Simulation summary

## InAlPSb (space group R3m), +1% equibiaxial strain in (0001)
CHGNet 0.3.0 (machine-learned potential) results
remark: doubtful: it relaxed to a cell whose proportions differ from the given one's by over 8%
atomic volume: 27 Å³/atom

## Au8TeS3Se4 (space group P3m1)
DFT-LDA results
atomic volume: 24 Å³/atom

## LaCeCu2Sn2 (space group P-6m2)
DFT (PBEsol) results
atomic volume: 23 Å³/atom

## B1 chromium nitride
DFT (PBEsol) results
remark: not the ground state
atomic volume: 8 Å³/atom
observed: volume 8.92 Å³/atom (diffraction)

## ordered Hg0.5Zn0.5Te (space group P3m1)
PBE+D3(BJ) results
atomic volume: 32 Å³/atom

## Sr2HfGeO6 (space group Fm-3m), external pressure of 5 GPa
PET-OMAD-S (machine-learned potential) results
atomic volume: 12 Å³/atom

## CdZnSn4O10 (space group Amm2), -1% biaxial strain in the (010) plane
DFT (PBEsol) results
atomic volume: 14 Å³/atom

## ZrSiC2 (space group P3m1)
PET-OMat-S+D3(BJ) (machine-learned potential) results
atomic volume: 13 Å³/atom